First-principles data

We ran DFT-r2SCAN on BaGe6 in P2_1/m, no. 11 and found that its density of states within about 0.4 eV of the Fermi level is 0.292 states/eV per atom.
We ran DFT-r2SCAN on Bi2CaIn3 (0 0 1) in C2/c, no. 15 (film thickness 8.9 Å) (remark: doubtful: the cells may differ in a second way, such as a distortion that only some of them made, so their differences needn't come from the stated change) and found that its surface energy is 0.32 J/m2.
We ran SevenNet-l3i5 (machine-learned potential) on Al3AsGaN3 in Pm, no. 6 and found that its volume is 13.5 Å³/atom.
When a Va_B[0] center in AlBN2 in P-4m2, no. 115 (32 atoms per supercell) is calculated with DFT (LDA) (remark: doubtful: the cell, or its vacuum, may be too small for this result), the net spin moment of the cell is 0.500 μB and the largest spin moment on one atom is 0.133 μB.
We ran DFT-PBEsol on a Ba_Li[0] center in BaBiLi in P6_3/mmc, no. 194 (24 atoms per supercell) and found that its mean outward shift of the defect site's first shell of neighbours is 0.169 Å and its largest shift of a host atom is 0.527 Å.
We ran r2SCAN+D3(BJ) on a Se_S center in CdI2-type silicon disulfide (1/36 substitution) and found that its substitution energy is 0.60 eV.
When LaCrCl3F3 in Fmm2 is calculated with r2SCAN+rVV10, the net magnetic moment is 0.38 μB/atom.
When HfPtPd2 in Cmcm is calculated with PET-MAD-S 1.6 (machine-learned potential), the volume is 16.0 Å³/atom.
When Sc2TiZn6 (10-10) in P6/mmm, no. 191 (film thickness 19.2 Å) is calculated with PBEsol+DMFT, the largest lasting moment of a d shell in the paramagnet is 0.659 μB, the largest instantaneous moment of a d shell is 1.873 μB and the mass enhancement of the quasiparticles is 1.263.
We ran DFT-r2SCAN on a Ge_Sb center (7-fold site) in Ba2Sb4Sn2Sr in C2/m, no. 12 (1/16 substitution) and found that its lattice constant a is 16.83 Å, its lattice constant b is 5.232 Å, its lattice constant c is 7.678 Å, its mean distance from the doped site to its 7 nearest neighbours is 3.219 Å and its change in volume per atom is -1.245 %.
We ran HISS on a Sr_Ba center (10-fold site) in Ba2O9V3 in P2_1, no. 4 (1/4 substitution) (remark: doubtful) and found that its calculated widest gap near the Fermi level is 4.135 eV.
We ran DFT-HSE06 on B2NP (1 1 0) in Pmc2_1, no. 26 (film thickness 5.0 Å) and found that its calculated band gap is 3.17 eV.
When a Zn_In center (8-fold site) in In4Y3 in R-3, no. 148 (1/16 substitution) is calculated with DFT-r2SCAN, the substitution energy is 0.30 eV.
We ran DFT-r2SCAN on AlPdTi (10-10) in P6_3/mmc, no. 194 (film thickness 15.4 Å) and found that its density of states within about 0.2 eV of the Fermi level is 0.823 states/eV per atom.
When a Sc_Ag[0] center (site 2 of 2) in Ag3O8PdSc3 in C2/m, no. 12 (vs. pure elements, 30 atoms/cell) is calculated with DFT-HSE06 (remark: doubtful: it includes the strain energy of another functional's geometry), the formation energy is -5.84 eV.
When a (0 1 0) slab of imiterite (Ag2HgS2) (film thickness 15.7 Å) is calculated with DFT-PBEsol, the electron affinity is 4.96 eV.
We ran PBEsol+SOC on CoMnS3 in P2_1/m, no. 11 and found that its net magnetic moment is 0.46 μB/atom.
We ran DFT-PBEsol on a neutral Sc vacancy in LaScGa6 in P4/mmm (32-atom cell) and found that its density of states within about 0.4 eV of the Fermi level is 0.470 states/eV per atom.
When a S_Se center (site 1 of 2) in MoNb2Se2Te4 in P3m1, no. 156 (1/8 substitution) is calculated with rev-vdW-DF2 (remark: doubtful: the cells may differ in a second way, such as a distortion that only some of them made, so their differences needn't come from the stated change), the density of states within about 0.4 eV of the Fermi level is 0.642 states/eV per atom.
We ran DFT-PBEsol on Cu substituting for Ru in YRu4P2 in P42/mnm (1 in 16) and found that its density of states within about 0.4 eV of the Fermi level is 0.748 states/eV per atom.
When a Ni_Co center in CoO2Pt delafossite (1/7 substitution) is calculated with r2SCAN+rVV10, the density of states within about 0.4 eV of the Fermi level is 0.240 states/eV per atom, the spin polarisation near the Fermi level is 33.73 %, the net spin moment of the cell is 1.775 μB and the largest spin moment on one atom is 1.450 μB.
When Ag3Sc2 in I4/mmm, no. 139 is calculated with SG4, the density of states within about 0.4 eV of the Fermi level is 0.698 states/eV per atom.
When HgMgSSe3Zn2 in Cm, no. 8 is calculated with r2SCANh+SOC, the volume is 24.2 Å³/atom.
When a (100) film of LaCoPO (about 10 Å thick) is calculated with DFT-PBEsol, the work function is 3.67 eV.
We ran DFT-PBEsol on YbBr2 (ytterbium(II) bromide) in Pbca, no. 61 and found that its volume is 28.2 Å³/atom. In the lab, YbBr2 (Pnnm) shows a volume of 33.46 Å³/atom (diffraction).
When the (10-10) surface of La2Rh3Zn in P63/mmc (4.8 Å film) is calculated with DFT-PBEsol, the density of states within about 0.2 eV of the Fermi level is 1.035 states/eV per atom.
When the (010) surface of Sr2GaSbP in P21/m (8.8 Å film) is calculated with DFT (LDA), the ionization energy is 4.13 eV.
When RhRuTiZn in P4mm, no. 99 is calculated with rev-vdW-DF2, the density of states within about 0.2 eV of the Fermi level is 0.533 states/eV per atom and the mean Fermi velocity is 3.941 10⁵ m/s.
When AlLiSe4Sn in Imma, no. 74 is calculated with DFT-r2SCAN, the volume is 23.1 Å³/atom.
When Ba2NH (barium nitride hydride) in P-3m1, no. 164 is calculated with PET-OMAD-S (machine-learned potential), the elastic constant C44 is 17.95 GPa, the Poisson's ratio (Hill average) is 0.262, the longitudinal speed of sound in a polycrystal is 3.061 km/s, the transverse speed of sound in a polycrystal is 1.738 km/s and the elastic Debye temperature is 204.1 K.
When the (100) surface of PdCu8 in I4/mmm (15.3 Å film) is calculated with DFT-PBEsol, the surface energy is 1.93 J/m2.
When a Re_Pt center (next to 12 Pt) in CuPt7 in Fm-3m, no. 225 (1/28 substitution) is calculated with DFT-r2SCAN (remark: doubtful), the substitution energy is -1.13 eV.